First-principles data

PBE+D3(BJ) gives a 2D form of C a work function φ of 4.44 eV.
HSE06 hybrid DFT predicts that monoclinic Cs3KAg2Bi2 (Pm) has a calculated band gap of 1.20 eV.
HSE06@PBE predicts that gamma-GaSe (R3m) has a calculated widest gap in the density of states around EF of 1.517 eV and a calculated HOMO-LUMO gap of 1.517 eV. In experiments on it, the band gap is 2.0 eV.
LDA (VWN) predicts that a (001) slab of rock-salt InN (4.7 Å slab) (remark: doubtful: it includes the strain energy of another functional's geometry) has a surface energy per unit area of 1.09 J/m2.
r2SCAN+rVV10 predicts that a 2D form of r-BN (4L) has a directionally averaged hole effective mass (harmonic mean) of 1.137 m0.
LDA (VWN) gives a (111) slab of Ni (10.2 Å slab) a DOS within ~0.2 eV of EF of 1.881 states/eV per atom, a spin polarisation near the Fermi level of -80.94 % and a largest local magnetic moment (spin contribution) of 0.683 μB.
DFT-LDA gives a (100) slab of MnP-type NiSi (12.7 Å slab) a Fermi-level density of states of 0.428 states/eV per atom.
DFT (PBEsol) gives tetragonal Mn2Sb (P4/nmm) (remark: not the ground state) a total magnetic moment per atom of 1.62 Bohr magnetons per atom. Experimentally, Mn2Sb (P4/nmm) has a saturation moment per atom of 0.553 μB (polycrystal, SQUID magnetometry).
DFT (PBE) gives a (010) slab of orthorhombic TiSi (Cmmm) (12.5 Å slab) a surface energy per unit area of 1.14 J/m2.
DFT (PBEsol) predicts that a (11-20) slab of trigonal Co2Cu (P-3m1) (6.2 Å slab) has a work function φ of 4.54 eV.
DFT (PBEsol) predicts that a (110) slab of tetragonal Co3Pd2 (I4/mmm) (7.4 Å slab) has a work function φ of 4.89 eV.
DFT (PBEsol) predicts that TiNb5Cr2C4 (Pm) has a DOS within ~0.4 eV of EF of 0.608 states/eV per atom.